When MoRuTi₂ (P4/mmm, #123) is calculated with PET-MAD-S 1.6 (machine-learned potential), the atomic volume is 15.2 A^3/atom.
When SeTeZn₂ (P4̄m2, #115) is calculated with PET-MAD-S 1.6 (machine-learned potential), the atomic volume is 25.6 A^3/atom.
When Al₃Au₂Ga (Pn3̄m, #224) is calculated with DFT (PBEsol), the atomic volume is 18.1 A^3/atom.
We ran DFT (PBEsol) on In (I4/mmm) (+1.5% biaxial strain in the (110) plane, other dimensions held) and found that its nearest-neighbor distance averaged over all atoms is 3.301 Å, its minimum distance from In to its nearest neighbors is 3.301 Å and its longest In bond length in the first coordination shell is 3.402 Å.
We ran PBE+rVV10L on zinc-blende BP (F-43m) and found that its atomic volume is 11.7 A^3/atom. When it is measured, the volume is 11.77 Å³/atom (diffraction).
We ran DFT (PBEsol) on platinum (Fm3̄m, #225) and found that its compression modulus is 290 GPa. Experiment gives Pt (Fm-3m) a bulk modulus of 276.4 GPa (300 K).
We ran PET-OMat-S (machine-learned potential) on HfCd3 (I4/mmm) and found that its atomic volume is 21.4 A^3/atom.
We ran PBEsol on HSE06 bands + SOC on rock-salt magnesium monoxide (strained +3% in shear between [110] and [001]) and found that its directionally averaged electron mobility at 300 K is 294.8 cm2/V·s. In the lab, unstrained MgO (Fm-3m) shows an electron mobility of 10 cm²/(V s).
When C₂NTaTi₂ (P3̄m1, #164) (with the lattice vectors of Hf₂TaC₂N) is calculated with DFT (PBEsol), the nearest-neighbor distance averaged over all atoms is 2.246 Å and the mean distance d_avg of the 6 nearest atoms from the Ti site is 2.247 Å.
We ran DFT (PBEsol) on CsCl-type AgMg and found that its max. Γ phonon freq. (computed cell) is 248.0 cm-1, its Poisson's ratio ν_H in the Hill approximation is 0.312, its longitudinal wave velocity of the polycrystalline aggregate is 4.315 km/s, its polycrystalline transverse sound velocity is 2.256 km/s and its Debye temperature derived from elastic moduli is 288.6 K.
We ran PBE+SOC on CdIn₂ (Fm3̄m, #225) and found that its atomic volume is 28.6 A^3/atom.
When LuIn3 (Pm-3m) is calculated with DFT (PBEsol), the density of electronic states g(E) within roughly 0.2 eV on either side of the Fermi level is 0.421 states/eV per atom, the free-carrier plasma energy averaged over all directions is 6.647 eV and the orientationally averaged ρλ figure of merit is 10.63 10⁻¹⁶ Ω m².